First-principles data

| Compound | Space group | System | Functional | Remark | Bulk modulus [GPa] | observed |
|---|---|---|---|---|---|---|
| Sc₂Ag₂Cu₂CdIn | P4̄m2 | - | DFT-r2SCAN | - | 99 | - |
| CrRhAu | P4/nmm | - | MACE-MPA-0 (machine-learned potential) | not the ground state | 146 | - |
| Ta3FePt | Cmme | - | MACE-MPA-0 (machine-learned potential) | - | 210 | - |
| P | P2/m | - | rVV10 | - | 33 | P (black, Cmce): bulk modulus = 30 GPa |
| ordered Ba₂Au₂As₀.₅P₀.₅Bi | P6̄m2 | - | SevenNet-0 (machine-learned potential) | - | 40 | - |
| Mn₃Ge | Pm3̄n | - | DFT-r2SCAN | doubtful | 85 | Mn3Ge (hexagonal kagome, antiferromagnetic, P63/mmc): bulk modulus = 65.9 GPa (single crystal, 300 K, resonant ultrasound spectroscopy) |
| Rh₅Ni | Cmmm | on the lattice of Rh5Pt | DFT-r2SCAN | - | 200 | - |
| Rh₂Al₂Sn | P3̄m1 | - | DFT-HSE06 | - | 160 | - |
| TaV₃Ni₄ | Pmm2 | - | PET-OMat-S (machine-learned potential) | - | 198 | - |
| Ti5TeS3 | Cm | - | PET-MAD-S 1.6 (machine-learned potential) | - | 90 | - |
| Ti₅SnSi₂ | I4/mcm | - | SevenNet-0 (machine-learned potential) | - | 112 | - |
| Ti₂NbSiGe₅ | C2 | - | PET-OMAD-S (machine-learned potential) | - | 131 | - |
| Cs₂CeBr₆ | P3̄m1 | on the lattice of Cs2CeCl6 | DFT-PBEsol | - | 29 | - |
| NbMnIn | P6₃/mmc | - | DFT-r2SCAN | - | 111 | - |
| BaHgIn | C2/m | - | PET-OMat-S (machine-learned potential) | - | 29 | - |
| NaYSn₂O₆ | P4/mmm | - | SevenNet-l3i5+D3(BJ) (machine-learned potential) | - | 160 | - |
| NbVPt₆ | P4/mmm | - | MACE-MPA-0 (machine-learned potential) | - | 253 | - |
| Ir₂ZnAl | Pm3̄m | - | MACE-MPA-0 (machine-learned potential) | - | 231 | - |
| Na₆Si₂O₇ | P2/c | - | SevenNet-0 (machine-learned potential) | - | 49 | - |
| CdHgZn2Te4 | Amm2 | Cm order with 46% unlike pairs | MACE-MPA-0+D3(BJ) (machine-learned potential) | - | 46 | - |
| Li₈In | I4/mmm | - | PET-OMat-S (machine-learned potential) | doubtful: it relaxed to a cell whose proportions differ from the given one's by over 8% | 17 | - |
| V₂MoTiN₄ | P6̄m2 | - | MACE-MPA-0 (machine-learned potential) | - | 359 | - |
| HfN | P6₃/mmc | started as P63/mmc | SOGGA11 | - | 277 | HfN (rock salt, Fm-3m): bulk modulus = 306 GPa |
| Co3PtGe4 | C2/m | - | DFT-r2SCAN | - | 161 | - |